compound  symmetry  case  theory  remark  result  measured
orthorhombic AlIn<sub>3</sub>P<sub>2</sub>Sb<sub>2</sub>  Amm2  -  GGA-PBE  -  elastic Debye temperature 247.7 K  -
rhombohedral Ca<sub>2</sub>GeHg<sub>3</sub>  R-3m  -  GGA-PBE  -  density of states within about 0.2 eV of the Fermi level 0.470 states/eV per atom  -
ScZn2  I4/mmm  -  LDA  -  density of states within about 0.2 eV of the Fermi level 0.745 states/eV per atom; mean Fermi velocity 4.374 10⁵ m/s  -
CdSn5O6  P4mm  on the lattice of MgSn5O6  PBE+D3(BJ)  -  density of states within about 0.4 eV of the Fermi level 0.149 states/eV per atom  -
SrAl2HfO6  Imm2  -  GGA-PBEsol  -  formation energy -3.17 eV/atom  -
BiCl<sub>4</sub>K  -  two-dimensional structure  PET-OMat-S (machine-learned potential)  without LO-TO splitting  highest zone-center phonon frequency 238 cm-1  -
hexagonal AsBiCoY<sub>2</sub>  P6<sub>3</sub>/mmc  -  GGA-PBE  -  lattice constant a 4.447 Å; lattice constant c 13.53 Å  -
monoclinic S<sub>3</sub>Se<sub>7</sub>Sn<sub>5</sub>  Cm  +2.4% shear deformation between [010] and [100]  PET-OMAD-S+D3(BJ) (machine-learned potential)  -  energy relative to the unstrained cell 1.511 meV/atom; shear stress 0.870 GPa  -
monoclinic GeO<sub>6</sub>Si<sub>2</sub>  C2  (001) biaxial strain, ε = +0.8%  rigid-ion Morse (force field)  -  volume 14.0 Å³/atom  -
trigonal As<sub>3</sub>B<sub>2</sub>Ga  P3m1  -  SevenNet-l3i5 (machine-learned potential)  -  shear modulus (Hill average) 40.76 GPa; Young's modulus (Hill average) 104.8 GPa; elastic constant C11 126.2 GPa; elastic constant C12 38.19 GPa; elastic constant C13 59.83 GPa; elastic constant C33 186.4 GPa  -
TlCdVO4  Cmcm  -  PBE+U  -  lattice constant a 5.969 Å; lattice constant b 9.836 Å; lattice constant c 7.648 Å  -
B2 AlCo  -  cell parameters taken from CoFe  GGA-PBEsol  -  elastic constant C44 165.3 GPa; largest spin moment on one atom 0.000 μB; Poisson's ratio (Hill average) 0.242; longitudinal speed of sound in a polycrystal 7.824 km/s; transverse speed of sound in a polycrystal 4.567 km/s; elastic Debye temperature 679.2 K  unstrained AlCo (Pm-3m): Debye temperature = 630 K (calorimetric, adiabatic low-temperature calorimetry)
trigonal Al<sub>7</sub>GaN<sub>8</sub>  P3m1  -  LAK  -  mean electron effective mass 0.35 m_e  -
MgCdSn2O6  R3  +0.5% biaxial strain in the (0001) plane  HSE06@PBE  -  theoretical band gap 3.28 eV  -
monoclinic BaHfO<sub>6</sub>SrTi  Cm  +2% strain applied along the [001] axis  PBE0  -  theoretical smallest direct gap 4.690 eV  -
orthorhombic Mo<sub>2</sub>Si<sub>6</sub>W  C222  (010) biaxial strain, ε = +1%  r²SCAN  -  lattice constant a 4.631 Å; lattice constant b 7.905 Å; lattice constant c 6.654 Å; density 7.420 g/cm³; mean distance to the nearest neighbour 2.575 Å; shortest distance from Si to its first shell of neighbours 2.564 Å  -
tetragonal AsCsFe<sub>2</sub>Si  I4mm  (001) biaxial strain, ε = +1%  GGA-PBEsol  -  strain normal to the (001) plane -1.135 %  -
monoclinic HfN<sub>6</sub>Ti<sub>4</sub>Zr  C2/m  +2.4% uniaxial deformation along [001], cell otherwise fixed  r²SCAN  -  theoretical band gap 0.00 eV  -
hexagonal MnTe  P6<sub>3</sub>/mmc  -1.5% biaxial strain parallel to (0001), zero out-of-plane strain  GGA-PBEsol  -  mean distance to the nearest neighbour 2.738 Å; shortest distance from Te to its first shell of neighbours 2.738 Å; longest distance from Te to its first shell of neighbours 2.738 Å  -
orthorhombic AsCa<sub>2</sub>Li<sub>2</sub>Sb  Pmm2  -  GGA-PBE  -  lowest optical phonon at the zone centre (negative if imaginary) 24.99 cm⁻¹  -
tetragonal S<sub>2</sub>TeZn<sub>3</sub>  I-4m2  -  r²SCAN  without LO-TO splitting  highest zone-center phonon frequency 306 cm-1  -
MoS2  -  sheet, +0.8% uniaxial strain in its plane, at right angles to a shortest lattice vector  GGA-PBEsol  -  energy relative to the unstrained cell 0.708 meV/atom; uniaxial stress, positive in tension 1.053 N/m  -
cubic Fe<sub>7</sub>Mo  Im-3m  cell parameters taken from Fe<sub>7</sub>Co  LDA (VWN)  -  net magnetic moment 1.64 μB/atom  -
orthorhombic Cu<sub>3</sub>PSe<sub>4</sub>  Pmn2<sub>1</sub>  (100) biaxial strain, ε = -0.5%  GGA-PBEsol  -  energy relative to the unstrained cell 0.433 meV/atom; mean in-plane stress, positive in tension -0.638 GPa  -
cubic MnNi<sub>6</sub>Pt  Fm-3m  -  GGA-PBEsol  doubtful  spin polarisation near the Fermi level -46.39 %  -
TiSe  P63/mmc  on the lattice of TiS  GGA-PBE  -  density of states within about 0.2 eV of the Fermi level 0.472 states/eV per atom  -
cubic AlCoCuRu  F-43m  -  LDA  -  net magnetic moment 0.33 μB/atom  -
calcite-type CCdO<sub>3</sub>  -  (0001) biaxial strain, ε = +4.5%  GGA-PBEsol  -  mean electron effective mass 0.51 m_e  -
monoclinic S<sub>8</sub>Ti<sub>5</sub>Tl  C2/m  (001) biaxial strain, ε = -1.2%  PET-OMAD-S (machine-learned potential)  -  volume 17.6 Å³/atom  -
monoclinic GeMn<sub>2</sub>MoO<sub>7</sub>  Cm  (001) biaxial strain, ε = -1%  PET-OMat-S (machine-learned potential)  -  volume 13.6 Å³/atom  -
HfTaCN  Pmm2  -  GGA-PBEsol  -  density 13.88 g/cm³; mean distance to the nearest neighbour 2.245 Å  -
In2FeF4  I4/mmm  -  CHGNet 0.3.0 (machine-learned potential)  -  volume 17.3 Å³/atom  -